K2TiF6 (P-3m1): theory against experiment

Highest zone-center phonon (calculated without LO-TO splitting). Calculations give 590.9 cm⁻¹ with PBEsol, 575.1 cm⁻¹ with MACE-MPA-0 (machine-learned potential), 610 cm⁻¹ with r2SCAN+rVV10 and 604.9 cm⁻¹ with r2SCAN. Measurements give 614 cm⁻¹ (trigonal, powder, Raman and INS).

Lattice constant a. Calculations give 5.71 Å with PBEsol, 5.7 Å with r2SCAN and 5.816 Å with PBE. Experiment gives 5.715 Å (trigonal), 5.71 Å (trigonal) and 5.72 Å (J1_13 type).